rhombohedral KOsGe2 in R-3m / r²SCAN+rVV10 / density 6.79 g cm⁻³ / crystal binding energy relative to isolated atoms 4.29 eV atom⁻¹ / density of states at the Fermi energy 0.30 per eV per atom
Nd2CuO4-type La2PdO4 / r²SCAN+rVV10 / cell volume per atom 15 Å3/atom; vs experiment: volume 14.82 Å³/atom (diffraction)
BaMgAu in Pnma / DFT (PBE) / cell volume per atom 30 Å3/atom
tetragonal Ag2CuO4 in P4/m / r2SCAN meta-GGA / magnetization M 0.0 μB per atom
hexagonal BaPbTeO6 in P-6c2 / r2SCAN meta-GGA / magnetization M 0.0 μB per atom
monoclinic TaWSe4 in Pm / r²SCAN+rVV10 / ΔHf -0.8 eV atom⁻¹
orthorhombic PaRuH3 in Cmcm / r2SCAN meta-GGA / ΔHf -0.4 eV atom⁻¹
tetragonal SrAgF4 in I4/mcm / r2SCAN meta-GGA / magnetization M 0.0 μB per atom
La2Lu4O9 in C2/m / r2SCAN meta-GGA / cell volume per atom 14 Å3/atom
cubic GdLuOsPt in F-43m / r2SCAN meta-GGA / largest site-resolved magnetic moment 7.06 μ_B / net magnetization 1.02 T / spin polarization ratio at the Fermi energy (absolute value) 9 % / energy advantage of parallel spin alignment over the best alternative arrangement 10 meV per magnetic atom
orthorhombic EuMgPd in Pnma / r2SCAN meta-GGA / largest site-resolved magnetic moment 6.82 μ_B / net magnetization 1.18 T / spin polarization ratio at the Fermi energy (absolute value) 42 % / energy advantage of parallel spin alignment over the best alternative arrangement 2 meV per magnetic atom
cubic Rh2NbAl in Fm-3m / DFT (PBE) / density 8.91 g cm⁻³ / crystal binding energy relative to isolated atoms 6.10 eV atom⁻¹ / density of states at the Fermi energy 1.40 per eV per atom
tetragonal Li2BaSnSe4 in I-42m / HSE06 hybrid DFT / calculated smallest valence-to-conduction band separation at the same k-point 2.60 eV; vs experiment: band gap 2.18 eV (tetragonal)
hexagonal Na2O2 in P63/mmc / r2SCAN meta-GGA / K0 52 GPa
Bi6Mg3Te2Br8 in P-1 / r²SCAN+rVV10 / density 6.14 g cm⁻³ / crystal binding energy relative to isolated atoms 2.90 eV atom⁻¹
tetragonal Ca2Eu2Sb2O in I4/mmm / r²SCAN+rVV10 (remark: the magnetic order is undecided) / largest site-resolved magnetic moment 6.80 μ_B / net magnetization 0.88 T / spin polarization ratio at the Fermi energy (absolute value) 95 % / energy advantage of parallel spin alignment over the best alternative arrangement 1 meV per magnetic atom